Simulation summary

[HSE12] CdGaAlSSe3 in P1, -1% biaxial strain in the (001) plane: average volume per atom = 25.1 Å^3/atom
[PET-OMat-S (machine-learned potential)] Ni₃AgAu₂In₆ in R-3, No. 148: average volume per atom = 20.5 Å^3/atom
[MACE-MPA-0 (machine-learned potential)] WRu₂Ni in P4/mmm, No. 123, uniaxially strained by +2% along [001]: average volume per atom = 13.6 Å^3/atom
[r²SCAN] RbKO6 in C2/m: average volume per atom = 17.0 Å^3/atom
[SOGGA11] tetragonal silicon disulfide, -1.6% (110) biaxial strain: average volume per atom = 26.0 Å^3/atom [expt.: unstrained SiS2 (I-42d): volume 21.34 Å³/atom (diffraction)]
[SG4] luzonite-type InGa₃As₄: average volume per atom = 23.9 Å^3/atom
[BEEF-vdW] YAlO₂S in P4mm, No. 99: average volume per atom = 14.9 Å^3/atom
[TM] Al2O3 in R3m: average volume per atom = 9.1 Å^3/atom [expt.: Al2O3 (R-3c): volume 8.50 Å³/atom (diffraction)]